Computed values

GGA-PBEsol predicts that intermetallic NbIrCoAl (P4mm) has a density of states within about 0.2 eV of the Fermi level of 0.631 states/eV per atom, a Drude plasma energy (mean over directions) of 5.558 eV, a Drude plasma energy (in the basal plane) of 5.513 eV, a resistivity times mean free path, ρλ (mean over directions) of 8.587 10⁻¹⁶ Ω m², a resistivity times mean free path, ρλ (in the basal plane) of 8.503 10⁻¹⁶ Ω m² and a resistivity times mean free path, ρλ (along c) of 8.761 10⁻¹⁶ Ω m².

r²SCAN gives the niobium titanium carbide Nb2TiC3 (Immm) a density of states within about 0.2 eV of the Fermi level of 0.313 states/eV per atom.

GGA-PBEsol gives intermetallic Ru3Rh (Pm-3m) (+1% biaxial strain in the (110) plane) a density of states within about 0.2 eV of the Fermi level of 0.972 states/eV per atom, a mean Fermi velocity of 6.122 10⁵ m/s, an energy relative to the unstrained cell of 5.866 meV/atom and a mean in-plane stress, positive in tension of 6.900 GPa.

Experimentally, Al (Fm-3m) has a shear modulus of 26 GPa (bulk), a Young's modulus of 72 GPa (fcc, 298 K) and a Poisson's ratio of 0.34 (face-centered cubic). GGA-PBE predicts that Al (Fm-3m) has a density of states within about 0.2 eV of the Fermi level of 0.387 states/eV per atom, a mean Fermi velocity of 14.97 10⁵ m/s, a shear modulus (Hill average) of 32.96 GPa, a Young's modulus (Hill average) of 86.80 GPa, an energy relative to the hcp structure of -35.92 meV/atom and a Poisson's ratio (Hill average) of 0.317.

r²SCAN gives intermetallic Hg2AuBi (F-43m) (at 6 GPa) a density of states within about 0.2 eV of the Fermi level of 0.458 states/eV per atom and a mean Fermi velocity of 8.641 10⁵ m/s.

DFT-LDA gives the tantalum vanadium carbide Ta3VC4 (Pmmm) a density of states within about 0.2 eV of the Fermi level of 0.381 states/eV per atom.

rSCAN predicts that intermetallic AlCu (R-3m) (+1.2% uniaxial strain along [0001]) has a density of states within about 0.2 eV of the Fermi level of 0.289 states/eV per atom and a mean Fermi velocity of 9.696 10⁵ m/s.

GGA-PBE predicts that intermetallic Fe2Pt3Ni3 (P-4m2) (-1% biaxial strain in the (001) plane) has a density of states within about 0.2 eV of the Fermi level of 0.781 states/eV per atom, a spin polarisation near the Fermi level of -56.90 % and a largest spin moment on one atom of 3.132 μB.

Experiment gives unstrained LaMnSi2 (Cmcm) an ordered moment of 2.07 μB (for Mn, 2 K, neutron powder diffraction). AM05 predicts that the lanthanum manganese silicide LaMnSi2 (Cmcm) (-1% biaxial strain in the (100) plane) has a density of states within about 0.2 eV of the Fermi level of 0.482 states/eV per atom, a spin polarisation near the Fermi level of -24.37 % and a largest spin moment on one atom of 1.848 μB.

GGA-PBEsol predicts that ThGeS (I4/mmm) (remark: doubtful) has a density of states within about 0.2 eV of the Fermi level of 0.250 states/eV per atom.

DFT-LDA predicts that NbZr3Si4 (Pmmm) has a density of states within about 0.2 eV of the Fermi level of 0.446 states/eV per atom.

WC gives intermetallic AuCu3 (R-3m) a density of states within about 0.2 eV of the Fermi level of 0.304 states/eV per atom and a mean Fermi velocity of 10.54 10⁵ m/s.